Computed values

| crystal | symmetry | experimental value | method | bulk modulus B0 [GPa] |
|---|---|---|---|---|
| zinc silicate phase III | - | - | r²SCAN+rVV10 | 83 |
| Ti5Re4Al | R-3m, No. 166 | - | r2SCAN meta-GGA | 211 |
| Sc2BiAs | R-3m, No. 166 | - | r²SCAN+rVV10 | 79 |
| Cu2SiTe2Se | Cmc21 | - | r2SCAN meta-GGA | 61 |
| Y3AlC | Pm-3m, No. 221 | - | r2SCAN meta-GGA | 84 |
| ordered Mg0.25Cd0.25Zn0.5O | Pmn2_1, No. 31 | - | r2SCAN meta-GGA | 131 |
| GdIr3B2 | P6/mmm, No. 191 | - | r2SCAN meta-GGA | 263 |
| C15 NaPt2 | Fd-3m, No. 227 | - | r2SCAN meta-GGA | 139 |
| TiSi2O6 | C2/c, No. 15 | - | r2SCAN meta-GGA | 114 |
| BaMg2O3 | Cmc2_1, No. 36 | - | r2SCAN meta-GGA | 94 |
| Mg3SeS2 | P-3m1, No. 164 | - | r²SCAN+rVV10 | 77 |
| Sb3SeS3 | P-1, No. 2 | - | r²SCAN+rVV10 | 17 |
| NaFe4As2 | R-3m, No. 166 | - | r2SCAN meta-GGA | 62 |
| Mn3Al2O8 | C2/m, No. 12 | - | r²SCAN+U | 183 |
| GaV3O9 | C2/m, No. 12 | - | r²SCAN+U | 101 |
| Y3Ni4Ga4 | Immm, No. 71 | - | r2SCAN meta-GGA | 108 |
| ZrSnO3 | R-3, No. 148 | - | r²SCAN+U+rVV10 | 40 |
| MnCr2O4 (manganese chromite) | Fd-3m, No. 227 | bulk modulus 212 GPa (powder, 300 K, synchrotron XRD in helium-loaded diamond-anvil cell) | r²SCAN+U+rVV10 | 192 |
| LiLa2Ir4Ge3 | P-4m2 | - | r2SCAN meta-GGA | 144 |
| ordered TbSe0.5S0.5 | I4_1/amd, No. 141 | - | r2SCAN meta-GGA | 94 |
| Li2SrSiTe4 | I-42m, No. 121 | - | r²SCAN+rVV10 | 30 |
| CsRbSnS3 | C2/m | - | r²SCAN+rVV10 | 18 |
| Zn4B6O13 | I-43m, No. 217 | bulk modulus 196 GPa (from ultrasonic elastic constants) | r2SCAN meta-GGA | 201 |
| Zn2GeSe4 | I-42m, No. 121 | - | r2SCAN meta-GGA | 41 |